First-principles data

Zr4Fe7Ge6 in Im-3m; MACE-MPA-0 (machine-learned potential); volume 15 Å³ per atom
rhombohedral Mg2Sn5S5Se2 in R3m; LDA; density of states within about 0.4 eV of the Fermi level 0.073 states/eV per atom
monoclinic Ba2SrO3 in C2/m, C2/m atomic arrangement; rigid-ion Morse (force field); volume 19 Å³ per atom
post-perovskite MgGeO3 in Cmcm, +1% biaxial strain in the (001) plane; MN15; calculated band gap 6.9 eV [measured: unstrained MgGeO3 (Pbca): optical gap 5.68 eV (polycrystal, 295 K, diffuse reflectance)]
trigonal Fe2Ni in P-3m1, (11-20) in-plane biaxial strain of -3%; EAM (force field); energy relative to the unstrained cell 25.12 meV/atom; mean in-plane stress, positive in tension -13.27 GPa
orthorhombic B4N2PAs in Pmm2; rev-vdW-DF2; calculated band gap 0.0 eV
trigonal NbVInC in P-3m1; r²SCAN; volume 15 Å³ per atom
Mo3Sb7 in Im-3m, -2% uniaxial strain along [001]; r²SCAN; density 8.569 g/cm³; mean distance to the nearest neighbour 2.804 Å; shortest distance from Mo to its first shell of neighbours 2.791 Å; longest distance from Mo to its first shell of neighbours 3.070 Å; mean transverse strain 0.647 %